Computed values

| formula | symmetry | case | functional | result | experimental value |
|---|---|---|---|---|---|
| Ba15 Cu32 Ge1 O32 | No. 119 | - | DFT-r2SCAN | calculated band gap 1.64 eV | - |
| Ga4 In1 Rh5 | No. 123 | - | DFT-r2SCAN | spin polarisation of the current, negative for the minority spin 0.00 %; lowest plasma frequency of any direction 4.62 eV; highest plasma frequency of any direction 4.86 eV; resistivity times mean free path 17.5 10⁻¹⁶ Ω m²; resistivity times mean free path, along the best axis 17.3 10⁻¹⁶ Ω m²; resistivity times mean free path, along the worst axis 17.9 10⁻¹⁶ Ω m² | - |
| AlSe | R3m | (11-20) surface | DFT-r2SCAN | surface energy 0.73 J/m² | - |
| Cu2 Fe1 Se4 Si1 | No. 121 | - | DFT-r2SCAN | magnetic moment 0.00 μB per atom | - |
| C49-titanium disilicide | - | - | DFT-r2SCAN | mean energy of a set of vacancies 0.95 eV | - |
| zircon-type ZrSiO4 | - | - | DFT-r2SCAN | depth of the self-trapped hole's level 1.27 eV; hole self-trapping energy 0.325 eV | - |
| Ga1 Ge1 La1 | No. 156 | - | DFT-r2SCAN | shear modulus 50 GPa; Young's modulus 121 GPa | - |
| C3 Si28 V1 | No. 217 | - | B3LYP | calculated band gap 0.00 eV | - |
| Mg16 S7 Se8 Te1 | No. 121 | - | r²SCANh | formation energy -1.54 eV per atom | - |
| Ga1 P1 Zr4(211) surface | No. 124 | - | r²SCAN+rVV10 | work function 4.03 eV | - |
| Mo2 N7 Sr5 | No. 2 | - | r²SCAN+rVV10 | formation energy -1.16 eV per atom | - |
| Ba1 In2 O4 | No. 62 | - | DFT-HSE06 | calculated least direct gap 3.49 eV; calculated band gap with spin-orbit coupling 3.35 eV | Ba1 In2 O4 (monoclinic, P21/c): band gap 2.8 eV (powder, diffuse reflectance) |
| Al1 Cu1 S1 Se1 | No. 9 | - | DFT-HSE06 | calculated least direct gap 2.69 eV; calculated band gap with spin-orbit coupling 2.68 eV | - |
| Mo6 Ta1 | No. 139 | - | DFT-r2SCAN | formation energy -0.08 eV per atom | - |
| Bi1 In1 Rb1 | No. 129 | - | r²SCAN+rVV10 | shear modulus 5 GPa; Young's modulus 13 GPa | - |
| As3 Sb1 Si2 Zn2(11-1) surface | No. 5 | - | DFT-r2SCAN | surface energy 0.70 J/m² | - |